Calculated properties

As measured, unstrained RuGe (B20 cubic, P213) has a band gap of 0.15 eV (ceramic, electrical resistivity). According to DFT-r2SCAN, B20 RuGe (space group P213) (under uniaxial strain of +2% in the [111] direction, other dimensions fixed) has a theoretical minimum direct band gap of 0.247 eV.
According to PET-OMat-S (machine-learned potential), CaLa2Ru (space group P4/mmm) has a minimum optical phonon frequency ω_min at the Γ point (imaginary modes negative) of 43.99 cm^-1.
According to HISS, LaGe (space group Pnma) (cell parameters taken from ZrGe) has a D(E) averaged from about 0.2 eV below to about 0.2 eV above E_F of 0.562 states/eV per atom.
According to DFT-PBEsol, Ba4AsBr5 (space group Immm) has a G_VRH of 11.40 GPa, an E_VRH of 29.27 GPa, a Voigt-Reuss-Hill Poisson ratio ν_VRH of 0.284, a longitudinal sound velocity v_l (polycrystalline) of 2.939 km s⁻¹, a transverse elastic wave velocity in the polycrystal of 1.613 km s⁻¹ and a Debye temperature from elastic constants of 158.1 K.
According to DFT-PBEsol, YAlN2 (space group P3m1) (-1.5% equibiaxial strain in (10-10), other strain components zero) has a strain energy per atom of 6.646 meV/atom and a mean in-plane stress (negative in compression) of -5.024 GPa.
According to DFT-HSE06, Au2ZnSiS4 (space group Pmn21) (-3.6% equibiaxial strain in (001), other strain components zero) (remark: without LO-TO splitting) has a highest-frequency Γ mode without LO–TO splitting of 536 cm^-1.
According to DFT-HSE06, IrPdO4 (space group Cmmm) (under biaxial strain of +2.25% in the (001) plane) has a net magnetic moment μ of 0.23 μB/atom.
At the DFT-r2SCAN level, WRu5Al4 (space group P4/mmm) shows a D(E) averaged from about 0.2 eV below to about 0.2 eV above E_F of 0.668 states/eV per atom.
According to DFT (LDA), CrPb2 (space group P6422) has a net magnetic moment μ of 1.36 μB/atom.
According to DFT-PBEsol, IrB4 (space group R-3m) has a D(E) averaged from about 0.2 eV below to about 0.2 eV above E_F of 0.358 states/eV per atom, a G_VRH of 102.1 GPa, an E_VRH of 272.1 GPa, an elastic constant C11 of 297.8 GPa, an elastic constant C12 of 188.0 GPa and an elastic constant C13 of 239.3 GPa.
According to MS0, Hf2InC MAX phase (space group P63/mmc) (pressurized to 8 GPa) has a volume of 16.5 Å3/atom.
At the DFT-HSE06 level, ordered Rb0.5K0.5Br (space group R-3m) shows a theoretical electronic band gap of 5.43 eV.